[PBEsol] WCo8 (space group I4/mmm): density of states within about 0.2 eV of the Fermi level = 1.218 states/eV per atom, spin polarisation near the Fermi level = -53.56 %, shear modulus (Hill average) = 125.9 GPa, Young's modulus (Hill average) = 324.6 GPa, elastic constant C11 = 456.8 GPa, elastic constant C12 = 100.1 GPa
[N12] rhombohedral ScTiP2 (space group R-3m): lowest optical phonon at the zone centre (negative if imaginary) = 227.8 cm⁻¹
[PET-MAD-S 1.6 (machine-learned potential)] monoclinic Hg4ZnSeTe4 (space group Cm), fixed Cd4ZnSeTe4 cell: shear modulus (Hill average) = 13.89 GPa, Young's modulus (Hill average) = 37.67 GPa, Poisson's ratio (Hill average) = 0.356, longitudinal speed of sound in a polycrystal = 2.885 km/s, transverse speed of sound in a polycrystal = 1.364 km/s, elastic Debye temperature = 143.3 K
[PBEsol+SOC] tetragonal CoCuAgAl3 (space group I4/mmm): density of states within about 0.4 eV of the Fermi level = 0.383 states/eV per atom
[HSE06+D3] CS2 (space group Cmce), +1.5% biaxial strain in the (010) plane: lattice constant a = 6.748 Å, density = 1.407 g/cm³, mean distance to the nearest neighbour = 1.542 Å, shortest distance from C to its first shell of neighbours = 1.542 Å, longest distance from C to its first shell of neighbours = 1.542 Å; vs expt.: CS2 (Cmce): a = 6.344, b = 5.524, c = 8.997 Å (single crystal, 143 K, single-crystal X-ray diffraction, on the paper's own axes); unstrained CS2 (Cmce): density 1.554 g/cm³
[HSE06] orthorhombic CrNiSi (space group Pnma), AFM ↑↓↑↓ (remark: doubtful: it includes the strain energy of another functional's geometry): energy relative to the parallel start = 87.64 meV per Cr atom
[OFR2] monoclinic Sc4PAsBi2 (space group P2/m), -2% isotropic strain within the (010) plane: volume = 22.0 Å³ per atom
[r2SCAN] trigonal CdZn7S6Se2 (space group P3m1): hole mass (harmonic mean over directions) = 0.444 m_e
[SevenNet-l3i5 (machine-learned potential)] monoclinic IrCo5 (space group C2/m): bulk modulus = 217 GPa
[PET-MAD-S 1.6+D3(BJ) (machine-learned potential)] MgF2 (space group Cmce): volume = 11.7 Å³ per atom; vs expt.: MgF2 (P42/mnm): volume 10.87 Å³/atom (diffraction)
[HSE06] tetragonal Fe4CoPt3 (space group P4/mmm), fixed Fe4CoNi3 cell: magnetic moment = 1.92 μB per atom
[PBEsol] tetragonal MgCo2Sn (space group P4/mmm): formation energy = -0.05 eV per atom